1. TaO$_{2}$(ClO$_{2}$) [P2$_{1}$]: r2SCAN+rVV10 theoretical band gap 2.7 eV
2. NbBS [P-3m1]: r2SCAN+rVV10 magnetic moment 0.0 μ_B/atom
3. Li$_{2}$SnO$_{2}$ [P2$_{1}$/m]: optB86b-vdW mean atomic volume 14 Å³/atom
4. Li$_{2}$BeCl$_{4}$ [I-42m]: DFT-r2SCAN d$_{h}$ 0.0 pC/N, maximum shear-mode piezoelectric charge coefficient 18.9 pC/N, k²_max (thickness-shear mode) 4.4 %
5. AgBrF4 [C2/m]: DFT-r2SCAN r2SCAN high-frequency relative permittivity 3.32
6. Na4MgGe [P4/nmm]: DFT-r2SCAN formation energy -0.1 eV per atom
7. Cs$_{2}$ZrSCl$_{4}$ [P4mm]: DFT-r2SCAN mean atomic volume 35 Å³/atom
8. Fe$_{7}$N [C2/m]: DFT-r2SCAN transport spin polarization 35 %, minimum plasma frequency over all directions 2.82 eV, free-carrier plasma frequency along the direction where it is highest 3.72 eV, ρλ product 17.8 10⁻¹⁶ Ω m², product of bulk resistivity and mean free path along the most favourable axis 15.2 10⁻¹⁶ Ω m², ρλ along the worst axis 24.1 10⁻¹⁶ Ω m²
9. TlIF$_{4}$ [I4/mcm]: DFT-HSE06 (remark: without LO-TO splitting) top zone-centre optical mode 513 1/cm
10. KZnAs [P6$_{3}$/mmc]: DFT-HSE06 theoretical band gap 1.2 eV
11. FeCuBe$_{2}$ [P4/mmm]: DFT-r2SCAN magnetic moment 0.0 μ_B/atom
12. Cs$_{2}$GeO$_{3}$ [Cmcm]: r2SCAN+rVV10 crystallographic density D$_{x}$ 4.91 g/cc, formation energy with respect to competing phases 32 meV/atom, E$_{coh}$ per atom 4.28 eV per atom
13. SrAl$_{2}$Se$_{4}$ [Cccm]: DFT-r2SCAN crystallographic density D$_{x}$ 4.00 g/cc, formation energy with respect to competing phases -80 meV/atom, E$_{coh}$ per atom 4.20 eV per atom
14. ThCu2P2 [P-3m1]: DFT-r2SCAN n-type Fermi surface complexity factor N$_{v}$*K* (10²¹ cm⁻³, 600 K) 3.2, Fermi surface complexity factor at a hole concentration of 10²¹ cm⁻³ and 600 K 4.8
15. Sr3As2O3Te3 [R3m], start: r²SCAN: GW (G0W0@r2SCAN) theoretical band gap 1.6 eV
16. AsTeI [P3m1]: r2SCAN+rVV10 electron DOS mass 1.21 m_e, electron effective mass in the lightest direction 0.47 m_e, electron effective mass in the heaviest direction 0.75 m_e, energy of the next band above the CBM at the same k-point, relative to the CBM 0.36 eV, m*$_{DOS}$,h 3.14 m_e, smallest principal effective mass of holes 0.50 m_e
17. LaBr$_{3}$(ClO$_{2}$)$_{2}$ [P2/m]: r2SCAN+rVV10 magnetic moment 0.0 μ_B/atom
18. K7Nb6SbO21 [R-3m], no spin: DFT-r2SCAN formation energy -2.6 eV per atom
19. TeS$_{7}$ [Cm]: DFT-r2SCAN largest principal effective mass of holes 18.35 m_e, minimum direct VB1–VB2 splitting near the VBM 0.54 eV, smallest splitting between the lowest and next conduction bands near the conduction band minimum 0.71 eV
20. ZrTa$_{4}$H$_{5}$ [I-4m2], element: H: a learned potential, harmonic, on a structure that the potential relaxed and DFT didn't lowest Γ-point optical phonon frequency from a machine-learned potential (negative if imaginary) 84 1/cm, ω$_{max}$(Γ) (MLIP, no LO-TO splitting) 1479 1/cm, phonon ω$_{min}$ over cell-doubling q (ML potential, < 0 if imaginary) 39 1/cm, MLIP minimum phonon frequency ω$_{min}$ (negative if imaginary, otherwise 0) 0 1/cm, phonon ω$_{max}$ (MLIP) 1533 1/cm, ⟨ω$_{ph}$⟩ (ML potential) 712 1/cm
21. NaYO2 [R-3m], temperature: 300: Boltzmann equation in PET-MAD, on a structure that the potential relaxed and DFT didn't MLIP-BTE ⟨κ$_{lat}$⟩ at 300 K 6.95 W/m-K, lattice thermal conductivity along the most conductive direction at 300 K from the Boltzmann transport equation with a machine-learned potential 8.82 W/m-K, lowest directional lattice thermal conductivity at 300 K from the Boltzmann transport equation with a machine-learning interatomic potential 3.20 W/m-K, lattice thermal conductivity anisotropy ratio κ$_{max}$/κ$_{min}$ at 300 K (BTE, machine-learned potential) 2.75, mean lattice contribution to the thermal conductivity at 300 K with all elements monoisotopic (Boltzmann equation, machine-learnt potential) 6.95 W/m-K, mean relative phonon linewidth at 300 K (BTE, machine-learning potential) 2.7 %
22. Ga$_{7}$Zr$_{3}$N$_{9}$ [P3m1]: DFT-r2SCAN formation energy -1.0 eV per atom
23. Na$_{4}$Ti$_{3}$OsO$_{12}$ [Pc]: DFT-r2SCAN optical dielectric constant 8.75, minimum optical vibrational frequency 82 1/cm, ω$_{max}$(Γ) with LO–TO splitting 887 1/cm, largest principal value of Z*(Ti) 8.16 e, largest principal refractive index 2.97
24. ferroelectric LiNbO$_{3}$: DFT-r2SCAN magnetic moment 0.0 μ_B/atom
25. 3R-WSe$_{2}$: r2SCAN+D4, averaged at 300 K mean hole effective mass m$_{h}$* 0.86 m_e; vs experiment: WSe2 (monolayer, P63/mmc): hole mass 0.45 m_e (monolayer, temperature dependence of Shubnikov-de Haas oscillation amplitude)
26. PdGa [P213]: DFT (LDA) mean atomic volume 14 Å³/atom; vs experiment: volume 14.68 Å³/atom (295 K, diffraction)
27. Sr$_{3}$ReN$_{4}$ [Fmm2]: DFT-r2SCAN mean atomic volume 17 Å³/atom
28. Na$_{2}$GeSeCl$_{2}$ [Pmn2$_{1}$]: r2SCAN+rVV10 formation energy -1.5 eV per atom
29. NaBaP [P-62m]: DFT-r2SCAN crystallographic density D$_{x}$ 3.72 g/cc, formation energy with respect to competing phases -82 meV/atom, E$_{coh}$ per atom 3.15 eV per atom
30. K$_{3}$Tl$_{3}$Pb$_{2}$ [R-3m]: r2SCAN+rVV10 mean atomic volume 35 Å³/atom
31. Li$_{9}$Ag$_{3}$Sb$_{4}$ [P-43m]: DFT-r2SCAN magnetic moment 0.0 μ_B/atom
32. NaTi$_{2}$NbS$_{6}$ [P-31m]: r2SCAN+rVV10, from the optical spectrum Drude plasma frequency 3.20 eV